Calculated properties

DFT (r2SCAN) predicts that ordered Ta0.5Nb0.5N [P3m1, No. 156] (external pressure of 10 GPa) has a volume of 12.6 Å³ per atom.
MS2 gives Cd5SSe2Te2 [Imm2] an energy of formation of -0.49 eV per atom.
DFT (PBE) gives skutterudite SrOs4Sb12 a density of 9.098 g/cm³, a mean distance to the nearest neighbour of 2.714 Å, a lattice constant a of 9.447 Å and a mean distance from the Sr site to its 12 nearest neighbours of 3.554 Å. Measurements on it find a = 9.331 Å (powder, X-ray diffraction).
RPBE gives MoSi3O8 [P-4m2, No. 115] (external pressure of 12 GPa) a volume of 9.5 Å³ per atom.